Computed values

Within r2SCAN+rVV10, CsSCN (Pnma) is found to have a K_0 of 17 GPa. When it is measured, the bulk modulus is 13.2 GPa (adiabatic). Within r2SCAN+rVV10, ZnSrGe2 (Cmcm) is found to have an average surface energy γ_avg of the Wulff particle of 0.70 J m-2, a flatness of the crystal's equilibrium form of 1.164, an elongation of the crystal's equilibrium form of 1.04, a sphericity Ψ of the equilibrium particle shape of 0.94 and a formation energy ΔE_f for a 5 nm crystallite of -0.331 eV atom⁻¹. The (110) surface of Rb2Pb2Te3 (I213) was studied in r2SCAN+rVV10, where its specific surface energy equals 0.32 J m-2. Within r2SCAN with the RPA's correction, the neutral carbon vacancy (VC) in TaZrC2 (R-3m) is found to have a RPA-corrected carbon vacancy formation energy of 1.18 eV.